Simulation summary

According to HSE06 hybrid DFT, AlGaB₃N₅ (#160) has a transverse speed of sound in a polycrystal of 6.416 km/s and an elastic Debye temperature of 1069 K.

According to PET-OMAD-S (machine-learned potential), SrAgZn (Imm2) has a lowest optical phonon at the zone centre (negative if imaginary) of 52.44 cm⁻¹.

According to DFT-LDA, ordered Al₀.₅In₀.₅Pt (#63) has a density of states within about 0.2 eV of the Fermi level of 0.265 states/eV per atom.

At the PET-OMAD-S+D3(BJ) (machine-learned potential) level, PbSnSi₂O₈ (#10) shows a lowest optical phonon at the zone centre (negative if imaginary) of 111.4 cm⁻¹, a mean lattice thermal conductivity at 300 K of 13.70 W/(m K) and a mean lattice thermal conductivity at 300 K with a single isotope of each element of 13.81 W/(m K).

At the HSE06 hybrid DFT level, Zn₃CaSeTe₃ (#160) (at 6 GPa) shows a calculated band gap of 2.6 eV.

According to SCAN+rVV10, CuAg₂PS₄ (#82) has a mean electron effective mass of 0.23 m_e.

At the DFT (PBEsol) level, tetragonal perovskite strontium hafnium oxide (+3% biaxial strain in the (100) plane) shows a static dielectric constant of 54. Experiment gives unstrained SrHfO3 (Pnma) a static permittivity of 28 (single crystal).

According to r²SCAN+SOC, Pb₂Ru (#140) (at 1.5 GPa) has a density of states within about 0.2 eV of the Fermi level of 0.811 states/eV per atom.

According to DFT (PBEsol), strontium monotelluride (#194) (+2.4% uniaxial strain along [11-20], other dimensions held) has a calculated band gap of 1.6 eV. As measured, unstrained SrTe (Fm-3m) has a smallest direct gap of 3.6 eV (optical spectroscopy).

According to DFT (PBEsol), Ca3Ti2O7 (I4/mmm) (on the lattice of Sr3Ti2O7) has a calculated smallest direct gap of 2.218 eV. As measured, unstrained Ca3Ti2O7 (Cmc21) has a band gap of 3.94 eV (single crystal, 300 K, optical absorption).

At the rVV10 level, dinitrogen monoxide (#62) shows a lowest optical phonon at the zone centre (negative if imaginary) of 27.89 cm⁻¹.

According to optB88-vdW, LuCuO2 (P63/mmc) has an elastic constant C33 of 289.0 GPa, an elastic constant C44 of 9.84 GPa and a Poisson's ratio (Hill average) of 0.379.